{"compound": "AgPS4", "space_group": "#2", "method": "r2SCAN+D3(BJ)", "cell parameter a [angstrom]": 5.817, "unit-cell edge length b [angstrom]": 6.909, "lattice parameter c [angstrom]": 7.728}
{"compound": "ordered Zr0.25Ti0.75N", "space_group": "#47", "method": "DFT-r2SCAN", "cell parameter a [angstrom]": 3.067, "unit-cell edge length b [angstrom]": 4.349, "lattice parameter c [angstrom]": 6.141}
{"compound": "tetragonal SrZrO3", "method": "DFT-HSE06", "cell parameter a [angstrom]": 5.770, "lattice parameter c [angstrom]": 8.333, "D_calc [g/cm3]": 5.431, "mean nearest-neighbour (NN) spacing [angstrom]": 2.193, "mean interatomic distance between strontium and its 8 nearest neighbouring atoms [angstrom]": 2.751, "lab value": "a = 5.85, c = 8.295 Å (tetragonal, high-temperature form, above 900 C), density = 5.3 g/cm³ (tetragonal perovskite, 1173 K, theoretical density)"}
{"compound": "Nb4SnC2P", "space_group": "P-6m2", "system": "Bi substituting for Sn, 1 in 4", "method": "DFT-r2SCAN", "cell parameter a [angstrom]": 3.291, "lattice parameter c [angstrom]": 12.72, "mean distance between the dopant and its 12 nearest neighbours [angstrom]": 3.162, "relative change in mean atomic volume [%]": 0.784}
{"compound": "CdIn4As4Se", "space_group": "#160", "method": "DFT-r2SCAN", "cell parameter a [angstrom]": 4.321, "lattice parameter c [angstrom]": 53.05}
{"compound": "Ga4NP3", "space_group": "#160", "method": "DFT-r2SCAN", "cell parameter a [angstrom]": 3.708, "lattice parameter c [angstrom]": 36.27}
{"compound": "antiperovskite Ni3InN", "method": "DFT-r2SCAN", "cell parameter a [angstrom]": 3.837, "lab value": "a = 3.845 Å (powder diffraction)"}
{"compound": "V2MoAl", "space_group": "#131", "system": "Mo-site Cr, on 1 of 8 sublattice sites", "method": "DFT-r2SCAN", "cell parameter a [angstrom]": 4.782, "lattice parameter c [angstrom]": 4.912, "mean distance between the dopant and its 14 nearest neighbours [angstrom]": 2.772, "relative change in mean atomic volume [%]": -1.065}
{"compound": "V15W", "space_group": "Cmmm", "method": "DFT-r2SCAN", "cell parameter a [angstrom]": 5.979, "unit-cell edge length b [angstrom]": 8.494, "lattice parameter c [angstrom]": 8.458}
{"compound": "LaPdCd", "space_group": "#157", "method": "DFT-r2SCAN", "cell parameter a [angstrom]": 7.769, "lattice parameter c [angstrom]": 4.116}
{"compound": "Cs2OsO2F4", "space_group": "I4/mmm", "method": "DFT-r2SCAN", "cell parameter a [angstrom]": 6.548, "lattice parameter c [angstrom]": 8.701}
{"compound": "Sr3SiO", "space_group": "#74", "method": "DFT-PBEsol", "cell parameter a [angstrom]": 7.050, "unit-cell edge length b [angstrom]": 9.990, "lattice parameter c [angstrom]": 7.091, "D_calc [g/cm3]": 4.082, "mean nearest-neighbour (NN) spacing [angstrom]": 2.647, "mean interatomic distance between oxygen and its 6 nearest neighbouring atoms [angstrom]": 2.527}
{"compound": "ScSeS", "space_group": "#2", "method": "DFT-r2SCAN", "cell parameter a [angstrom]": 3.893, "unit-cell edge length b [angstrom]": 5.169, "lattice parameter c [angstrom]": 6.981}
{"compound": "CuGa5O8", "space_group": "#216", "system": "O-site Cl (next to 4 Ga), on 1 of 16 sublattice sites", "method": "DFT-r2SCAN", "cell parameter a [angstrom]": 8.474, "mean distance between the dopant and its 4 nearest neighbours [angstrom]": 2.489, "relative change in mean atomic volume [%]": 5.334}
{"compound": "fluorite-type CoSi2", "space_group": "Fm-3m", "system": "Cd substituting for Co, 1 in 16", "method": "DFT-r2SCAN", "cell parameter a [angstrom]": 5.363, "mean distance between the dopant and its 8 nearest neighbours [angstrom]": 2.596, "relative change in mean atomic volume [%]": 2.756}
{"compound": "HfPtZn", "space_group": "#189", "system": "Hf-site vanadium, 16.7% V substitution", "method": "DFT-r2SCAN", "cell parameter a [angstrom]": 7.217, "lattice parameter c [angstrom]": 3.329, "mean distance between the dopant and its 11 nearest neighbours [angstrom]": 2.861, "relative change in mean atomic volume [%]": -2.051}
{"compound": "Mg2AgGaSe4", "space_group": "#121", "system": "Ag-site Au, on 1 of 8 sublattice sites", "method": "DFT-r2SCAN", "cell parameter a [angstrom]": 6.005, "lattice parameter c [angstrom]": 11.34, "mean distance between the dopant and its 4 nearest neighbours [angstrom]": 2.646, "relative change in mean atomic volume [%]": -0.125}
{"compound": "Sc8Al8SO23", "space_group": "#1", "method": "DFT-HSE06", "cell parameter a [angstrom]": 7.219, "unit-cell edge length b [angstrom]": 7.262, "lattice parameter c [angstrom]": 7.348}
{"compound": "LaYCu2O4", "space_group": "P-3m1", "method": "DFT-r2SCAN", "cell parameter a [angstrom]": 3.696, "lattice parameter c [angstrom]": 11.31}
{"compound": "CrNi5Cu2", "space_group": "I4/mmm", "system": "Co substituting for Cr, 1 in 4", "method": "DFT-r2SCAN", "cell parameter a [angstrom]": 3.538, "lattice parameter c [angstrom]": 13.96, "mean distance between the dopant and its 12 nearest neighbours [angstrom]": 2.463, "relative change in mean atomic volume [%]": -0.149}
{"compound": "Sn3Sb4", "space_group": "#12", "system": "Sn-site Bi (site 1 of 3), on 1 of 18 sublattice sites", "method": "DFT-PBEsol", "cell parameter a [angstrom]": 7.514, "unit-cell edge length b [angstrom]": 4.320, "lattice parameter c [angstrom]": 25.00, "mean distance between the dopant and its 6 nearest neighbours [angstrom]": 3.138, "relative change in mean atomic volume [%]": 0.319}
{"compound": "Ba5V5O14", "space_group": "P-3m1", "system": "Ta substituting for V (site 2 of 3), 1 in 5", "method": "DFT-r2SCAN", "cell parameter a [angstrom]": 5.832, "lattice parameter c [angstrom]": 12.04, "mean distance between the dopant and its 6 nearest neighbours [angstrom]": 2.004, "relative change in mean atomic volume [%]": 2.131}
{"compound": "Mg4PbSe5", "space_group": "#44", "system": "Se-site Te (next to 4 Mg), 2.86% Te substitution", "method": "DFT-HSE06", "cell parameter a [angstrom]": 4.272, "unit-cell edge length b [angstrom]": 22.17, "lattice parameter c [angstrom]": 6.086, "mean distance between the dopant and its 4 nearest neighbours [angstrom]": 2.771, "relative change in mean atomic volume [%]": 0.723}
{"compound": "1T-PtS2", "system": "Pt-site vanadium, 16.7% V substitution", "method": "r2SCAN+D3(BJ)", "cell parameter a [angstrom]": 3.534, "mean distance between the dopant and its 6 nearest neighbours [angstrom]": 2.402, "relative change in mean atomic volume [%]": -1.225}